First-principles data

formula	space group	system	theory	result	experiment
NbSeS	No. 164	-	r2SCAN+rVV10	computed band-gap energy 0.00 eV	-
KNa2BN2	No. 139	-	rev-vdW-DF2	net magnetization 0.00 μB per atom	-
KLiHfSe3	No. 63	-	r2SCAN, of the electrons alone	refraction index 2.523; linear birefringence 0.676	-
LuZnAlH	No. 129	-	r2SCAN	D_calc 7.79 g/cm³; cohesion energy 3.44 eV atom⁻¹; DOS(EF) 0.213 per eV per atom	-
HoHg	Pm-3m	-	a learned potential, at 300 K with vibrations, on a structure that the potential relaxed and DFT didn't	V(300 K) from an ML potential including phonons 24.51 A^3/atom	volume 24.23 Å³/atom (diffraction)
MgCd2	Pnma	no spin	r2SCAN	E_f -0.06 eV atom⁻¹	-
K2BaPb	No. 59	-	HSE06	Heyd–Scuseria–Ernzerhof (HSE06) energy gap Eg 0.00 eV	-
Mg3TiN3F	No. 160	temperature: 300	Boltzmann equation in PET-MAD, on a structure that the potential relaxed and DFT didn't	fractional contribution of the wave-like channel to κph at room temperature from the BTE using a machine-learning potential (MLP) 11 %; MLIP-BTE ratio of four-phonon to total scattering for heat-conducting modes at room temperature 12 %; phonon mean free path at 50% cumulative lattice thermal conductivity at room temperature (BTE, machine-learning potential) 8.1 nm	-
Sr2ThMn2As4	No. 166	-	r2SCAN	E_f -1.23 eV atom⁻¹	-
Ca3BC2	P42/mnm	-	PBEsol	V/N 16.8 A^3/atom	-
LiMgIn	No. 107	-	PBEsol	V/N 20.2 A^3/atom	-
UIrGa5	No. 123	-	r2SCAN	E_f -0.54 eV atom⁻¹	-
ZrBeSi	No. 194	-	PBEsol, at 300 K with vibrations	PBEsol volume at room temperature including vibrational effects 14.37 A^3/atom	-
ordered NbSe0.5S1.5	No. 164	wavelength: 633, thickness: 200	PBEsol, from the optical spectrum	free-carrier plasma frequency ωp 3.82 eV	-
PbPtF6	No. 166	-	HSE06	computed smallest valence-to-conduction band separation at the same k-point 4.36 eV	-
Ga4(NH3)(NH2)Cl9	No. 1	-	HSE06	computed band-gap energy 5.16 eV	-
In3SiTe2	No. 164	-	r2SCAN	width of the photon-energy interval showing hyperbolic behaviour 0.00 eV; CIELAB chroma 4; lightness index L* 81; a* -2; CIELAB b* -3; minimum plasma energy over polarizations 4.83 eV	-
NaHg2	No. 191	-	phonons alone in r2SCAN, at 300 K	mean free path of conduction electrons at room temperature with the r2SCAN meta-GGA 6.6 nm	-
Ca3Rh2H9	P-3m1	-	r2SCAN	electron-phonon resistivity at 300 K 60.1 μΩ cm	-
KAsSe2	No. 2	-	r2SCAN	r2SCAN-calculated ε_inf 6.29	-
AlSnO(BO3)	No. 62	-	an independent-particle absorption spectrum (r2SCAN, shifted to HSE06's gap)	refractive-index anisotropy at 589 nm 0.215; index of refraction n for 589 nm light 2.06; computed absorption onset relative to the band gap 0.35 eV	-
Lu8Os3O12F24	No. 115	-	r2SCAN	D_calc 5.58 g/cm³; E_hull (compound itself excluded from the hull) 74 meV atom⁻¹; cohesion energy 5.67 eV atom⁻¹	-
HIO3	P212121	-	HSE06+D3	V/N 12.6 A^3/atom	volume 12.63 Å³/atom (diffraction)
ScZr3Ni2	No. 63	-	r2SCAN	D_calc 6.59 g/cm³; cohesion energy 5.34 eV atom⁻¹; DOS(EF) 1.10 per eV per atom	-